Calculated properties

With DFT-HSE06, we obtain for CoNi2Ag3Al6 (Pm) a mean atomic volume of 14.0 Å^3/atom.
With PET-OMAD-S (machine-learned potential), we obtain for Sc5Ag4Zn (P4/mmm) a bulk modulus K of 83 GPa.
Calculations on KLuO2 (P63/mmc) with WC yield a hole conductivity effective mass (directional harmonic mean) of 1.194 m_0.
Calculations on Co3Ni (I4/mmm) (uniaxial strain ∥ [110]: -1%) with DFT-r2SCAN yield an average transverse strain of 0.290 %.
With HSE06+D3, we obtain for C10H6O6 (C2/c) (external pressure of 6 GPa) a calculated energy gap of 3.00 eV.
With r2SCAN+rVV10, we obtain for Sr2MnWO6 (P21/c) (+0.8% biaxial strain in the (100) plane) (remark: not the ground state) a mean atomic volume of 12.9 Å^3/atom. As measured, unstrained Sr2MnWO6 (P21/c) has a volume of 12.92 Å³/atom (diffraction).
With DFT-HSE06, we obtain for Y2C3N6 (C2/m) a calculated minimum vertical band gap of 3.818 eV.
With HISS, we obtain for Y2InC (P63/mmc) a mean atomic volume of 23.0 Å^3/atom.
With DFT-r2SCAN, we obtain for SnV4CGe4 (I-4m2) a density of states within about 0.2 eV of the Fermi energy of 0.660 states/eV per atom, a spin polarization ratio near the Fermi energy of 42.73 % and a largest atomic spin magnetic moment of 1.996 μ_B.
With SOGGA11, we obtain for TaCoPtAl5 (Pmm2) an enthalpy of formation of -0.50 eV per atom.
Calculations on bcc W (uniaxial strain ∥ [110]: -1%) with DFT-HSE06 yield a density of states within about 0.2 eV of the Fermi energy of 0.283 states/eV per atom and an average band velocity magnitude at E_F of 10.27 10⁵ m/s.
Calculations on MnFeCo3Ni3 (Cccm) (-1% (001) biaxial strain) with MEAM (force field) yield an energy relative to the unstrained structure of 1.786 meV atom⁻¹ and an avg. in-plane stress (+ = tension) of -2.576 GPa.
Calculations on Na4UO5 (I4/m) with SOGGA11 yield a mean atomic volume of 15.0 Å^3/atom.
With MACE-MPA-0 (machine-learned potential), we obtain for MgPbSnTe3 (P3m1) a mean atomic volume of 31.7 Å^3/atom.
Calculations on Mn3FeNi4 (P2/m) with GAM yield a density of states within about 0.2 eV of the Fermi energy of 0.675 states/eV per atom, a spin polarization ratio near the Fermi energy of -60.31 % and a largest atomic spin magnetic moment of 3.655 μ_B.
With DFT-PBEsol, we obtain for Hf5Mn4Cu (P4/mmm) (+1.2% uniaxial strain along [110]) (remark: doubtful) a total magnetic moment per atom of 0.19 Bohr magnetons per atom.
Calculations on Ti2PSn (P63/mmc) with RPA@r2SCAN yield an enthalpy of formation of -0.81 eV per atom.
Calculations on C2H6Se6 (P21/c) with r2SCAN+D3(BJ) yield an average distance from the Se site to the atoms in its nearest-neighbour shell of 1.791 Å.
Calculations on La2AgHg (Fm-3m) with DFT-r2SCAN yield a ρ of 8.457 g/cm^3, an average nearest-neighbour interatomic distance of 3.344 Å, a cell length a of 7.722 Å and a mean bond length between the Hg site and its 8 nearest neighbours of 3.344 Å.
Calculations on Ru2RhCo4Ni (P4/mmm) with DFT-r2SCAN (remark: doubtful) yield an enthalpy of formation of 0.14 eV per atom.
Calculations on CsNa2PO4 (I-42m) (on the lattice of CsNa2VO4) with DFT-PBEsol yield a bulk modulus K of 35 GPa.
Calculations on Ag4InSnSb2 (P-4m2) with PET-MAD-S 1.6 (machine-learned potential) yield an enthalpy of formation of 0.15 eV per atom.
Calculations on Ba5SrTi4O14 (Amm2) (at 4.5 GPa) with DFT-PBEsol (remark: doubtful) yield a hole conductivity effective mass (directional harmonic mean) of 1.217 m_0.
Calculations on BiSb3As4Te4 (Cm) with rev-vdW-DF2 yield a mean atomic volume of 30.7 Å^3/atom.
With DFT-PBEsol, we obtain for Pb3SnS4 (Pmma) a mean atomic volume of 25.2 Å^3/atom.
Calculations on Nb3SiC (Cmcm) with DFT-r2SCAN yield a density of states within about 0.2 eV of the Fermi energy of 0.449 states/eV per atom.
With DFT-HSE06, we obtain for Mg2RuH6 (Fm-3m) (uniaxial strain ∥ [111]: -1%) a mean atomic volume of 7.9 Å^3/atom.
Calculations on ZnN6 (C2) with DD-r2SCANH yield a calculated energy gap of 6.88 eV.
Calculations on HfTi3C3Si (R3m) (+0.5% uniaxial strain along [0001]) with DFT-r2SCAN yield a cell length a of 3.138 Å, a c of 34.66 Å, a ρ of 6.508 g/cm^3, an average nearest-neighbour interatomic distance of 2.218 Å, a minimum first-shell distance around Ti of 2.101 Å and a longest Ti–X distance (X = first-shell neighbor) of 2.248 Å.
With SevenNet-0 (machine-learned potential), we obtain for Ag9Li (P4/m) an elastic stiffness coefficient c44 of 23.33 GPa, a ν (Hill average) of 0.404, a longitudinal wave velocity of the polycrystalline aggregate of 3.336 km s⁻¹, a polycrystalline transverse sound velocity of 1.340 km s⁻¹ and a Θ_D (elastic) of 173.3 K.
Calculations on Hg4SnS4Te (R3m) (on the lattice of Pb4SnS4Te) with DFT-PBEsol (remark: doubtful) yield a density of states within about 0.2 eV of the Fermi energy of 0.300 states/eV per atom.
With PET-OMAD-S (machine-learned potential), we obtain for Mo4AuGeC2 (P-6m2) (uniaxial strain ∥ [11-20]: -0.8%) a mean atomic volume of 13.3 Å^3/atom.